Q: What does DFT (PBEsol) give for ZnPb3S4 [P-1]?
A: The V/N is 23.3 Å³/atom.

Task: estimate the r2SCAN meta-GGA result for Mg2Sc2Pt3 [R-3m].
Answer: unit-cell edge length a 4.573 Å, unit-cell parameter c 21.48 Å, D_calc 9.269 g/cc, average nearest-neighbor distance 2.704 Å and shortest interatomic distance 2.676 Å

Task: estimate the HSE06 hybrid DFT result for GdCoSi3 [I4mm].
Answer: net spin moment 1.39 μ_B/atom

Task: estimate the PBEsol+D3 result for a boron dopant on a zinc site in ilmenite-type ZnSiO3 (1 out of 8) (remark: doubtful: it includes the strain energy of another functional's geometry).
Answer: substitution energy 2.66 eV

Task: estimate the r2SCAN meta-GGA result for BaS3 [Aea2].
Answer: calculated band-gap energy 1.39 eV
Measurements on BaS3 (P-421m) find a band gap of 2.51 eV (nanostructure, diffuse reflectance).

Task: estimate the DFT-LDA result for ordered Ba0.75Ca0.25O [Pm-3m].
Answer: modulus of rigidity (Hill average) 44.60 GPa, modulus of elasticity (Hill average) 115.1 GPa, Poisson's ratio (Voigt–Reuss–Hill average) 0.290, longitudinal sound speed in the polycrystalline material 5.131 km s⁻¹, polycrystalline transverse sound velocity 2.789 km s⁻¹ and elastic-constant Debye temperature TD 349.1 K

Q: What does revTPSS give for Nb2AlC MAX phase [P63/mmc]?
A: The density of electronic states g(E) within roughly 0.4 eV on either side of the Fermi level is 0.371 states/eV per atom.

Q: What does DFT-LDA give for a phosphorus dopant on a sulfur site (site 1 of 2) in ordered CdS0.6Se0.4 [Cm] (1 out of 9) (remark: doubtful)?
A: The total spin moment ms of the cell is 0.174 Bohr magnetons and the maximum atom-resolved spin moment is 0.053 Bohr magnetons.

Task: estimate the HSE12s result for Hf7PdN8 [Cm] (dopants far apart) (remark: doubtful: a label or description may not fit the structure that was computed).
Answer: density of electronic states g(E) within roughly 0.4 eV on either side of the Fermi level 0.183 states/eV per atom

Q: What does r2SCAN+SOC give for LaYAgAl [P4mm]?
A: The density of electronic states g(E) within roughly 0.4 eV on either side of the Fermi level is 0.659 states/eV per atom.

Q: What does r2SCAN+D3(BJ) give for a lithium dopant on a tantalum site (site 2 of 2) in 4Hb-TaS2 (1 out of 12)?
A: The density of electronic states g(E) within roughly 0.4 eV on either side of the Fermi level is 0.448 states/eV per atom.

Q: What does BEEF-vdW give for a film with its surfaces parallel to the (110) planes of Hf2Au3Cu (t ≈ 7 Å, outermost Au atoms replaced with Hg)?
A: The electron work function is 4.48 eV.

Task: estimate the r2SCAN meta-GGA result for Fe substituting for Al (next to 1 Al and 4 Au) in Ba2Au2Al6Si3 [I4mm] (1 in 12).
Answer: density of electronic states g(E) within roughly 0.4 eV on either side of the Fermi level 0.349 states/eV per atom, degree of spin polarisation around EF -5.56 %, total spin moment ms of the cell 3.207 Bohr magnetons and maximum atom-resolved spin moment 3.292 Bohr magnetons

Q: What does r2SCAN+rVV10 give for inverse Heusler Fe2CoGe?
A: The V/N is 11.4 Å³/atom.

Task: estimate the HISS result for Pb6S2TeSe3 [Cm].
Answer: V/N 29.0 Å³/atom

Q: What does DFT (PBEsol) give for a (010)-oriented surface of CaNb2O6 [C2/m] (7.6-Å-thick slab)?
A: The valence band maximum below the vacuum level is 6.64 eV.